[DFT (r2SCAN)] trigonal ordered Ga0.5Al0.5As0.5Sb0.5 (P3m1): theoretical lowest direct bandgap = 0.756 eV
[PBE0@PBE] tetragonal Ga2YLaO6 (P4/mmm), under an applied pressure of 6 GPa: theoretical VBM–CBM gap = 5.55 eV
[DFT (PBE)] MnNiAgIn (P4mm) (remark: not the ground state): ρ_calc = 8.670 g/cm3, mean nearest-neighbour distance = 2.713 Å, cell parameter a = 3.326 Å, c = 5.822 Å, average of the 12 shortest interatomic distances from the In site = 2.897 Å
[hybrid DFT (HSE06)] monoclinic VP2O7 (P21): maximum local spin moment = 0.813 μB
[PBE0@PBE] trigonal ordered AlTe0.25Se0.5S0.25 (P3m1): theoretical lowest direct bandgap = 2.730 eV
[RPBE] cubic CdY2Se4 (Fd-3m), under an applied pressure of 1 GPa: theoretical VBM–CBM gap = 0.62 eV
[RPBE] Ca2ZnBi2 (Ibam) (remark: doubtful: it includes the strain energy of another functional's geometry): ΔE_f = -0.60 eV per atom
[hybrid DFT (HSE06)] ScAlN2 (P3m1), +2.4% uniaxial strain along [11-20]: theoretical VBM–CBM gap = 4.34 eV
[GFN1-xTB (tight binding)] monoclinic ordered Sn0.25Ge0.75C (C2/m): mean atomic volume = 13.3 Å³ per atom
[DFT (PBE)] tetragonal Co2LaGe2 (I4/mmm): ρλ figure of merit for c-axis transport = 9.257 10⁻¹⁶ Ω m²
[PET-OMat-S+D3(BJ) (machine-learned potential)] orthorhombic zirconium silicate (Cmmm) (remark: without LO-TO splitting): maximum zone-center phonon frequency (no LO-TO splitting) = 836 1/cm [expt.: ZrSiO4 (zircon, tetragonal, I41/amd): highest zone-centre phonon 1008 cm⁻¹ (Raman spectroscopy)]
[LAK] tetragonal PtCo5Mn2 (P4/mmm) (remark: doubtful: it includes the strain energy of another functional's geometry): ΔE_f = 0.23 eV per atom
[DFT (PBEsol)] orthorhombic TiWO4 (Pnc2), uniaxially strained by -2.4% along [100]: cell parameter a = 4.822 Å, b-axis length = 4.665 Å, c = 5.649 Å, ρ_calc = 7.727 g/cm3, mean nearest-neighbour distance = 1.939 Å, minimum distance from O to its nearest neighbors = 1.923 Å
[rev-vdW-DF2] trigonal SnZn2Te3 (P3m1): mean atomic volume = 33.5 Å³ per atom
[SevenNet-0+D3(BJ) (machine-learned potential)] beta-Si3N4 (P63/m), +2% biaxial strain in the (10-10) plane, other dimensions held: strain energy per atom = 14.35 meV per atom, direction-averaged in-plane stress σ_ip (positive for tension) = 10.59 GPa
[MACE-MPA-0 (machine-learned potential)] monoclinic PdLi2O2 (C2): ΔE_f = -1.35 eV per atom